Simulation summary

A freestanding sheet of ZnBr<sub>2</sub> was studied in HSE06@PBE, where its CBM depth below vacuum equals 3.03 eV.
Within HSE06, Sr<sub>2</sub>LuSbO<sub>6</sub> (C2/m) is found to have a computed energy band gap of 5.45 eV.
Nb<sub>3</sub>MnSi<sub>2</sub>Sn<sub>2</sub> (P-6m2) was studied in PBEsol, where its atomic volume equals 17.8 Å³ per atom.
Within PET-OMAD-S (machine-learned potential), K3NaAu2As2 (Pm) is found to have a Voigt–Reuss–Hill shear modulus of 10.72 GPa, a Hill-averaged Young's modulus of 27.70 GPa, a Hill-averaged Poisson ratio of 0.292, a polycrystalline P-wave velocity of 2.645 km s⁻¹, a speed of sound (shear waves, polycrystal) of 1.433 km s⁻¹ and a Debye temperature from elastic constants of 158.3 K.
SrSnTeO<sub>6</sub> (P312) was studied in MACE-MPA-0 (machine-learned potential), where its elastic tensor component C<sub>44</sub> equals 32.10 GPa, its Hill-averaged Poisson ratio equals 0.286, its polycrystalline P-wave velocity equals 5.215 km s⁻¹, its speed of sound (shear waves, polycrystal) equals 2.854 km s⁻¹ and its Debye temperature from elastic constants equals 381.9 K.
NbFe<sub>2</sub> (Fd-3m) was studied in WC (remark: doubtful: it includes the strain energy of another functional's geometry), where its formation energy per atom equals -0.13 eV atom⁻¹. Experiment gives NbFe2 (C14 Laves (MgZn2 type), P63/mmc) a formation enthalpy of -40.8 kJ/mol, or -0.141 eV/atom (drop solution calorimetry).
Within r2SCAN, Sc5Pt4Sn (P4/mmm) (+2.4% uniaxial strain along [100]) (remark: doubtful: the k-mesh, or the interpolation on it, may be too coarse) is found to have an atomic volume of 18.9 Å³ per atom.
InGaMgS4 (R3m) was studied in PBEsol, where its atomic volume equals 21.4 Å³ per atom.
Within MACE-MPA-0 (machine-learned potential), ordered Cd<sub>0.5</sub>Hg<sub>0.5</sub>SnS<sub>2</sub> (I-42m) is found to have an atomic volume of 30.1 Å³ per atom.
Within rev-vdW-DF2, HfS2 (Pa-3) is found to have an atomic volume of 20.4 Å³ per atom.
Within HSE06+D3(BJ), C2N2O6S2 (C2/c) (at 4.5 GPa) is found to have an atomic volume of 10.9 Å³ per atom.
Within LDA, Al<sub>2</sub>B<sub>2</sub>P<sub>3</sub>N (P3m1) is found to have a density of states within about 0.2 eV of the Fermi energy of 0.123 states/eV per atom.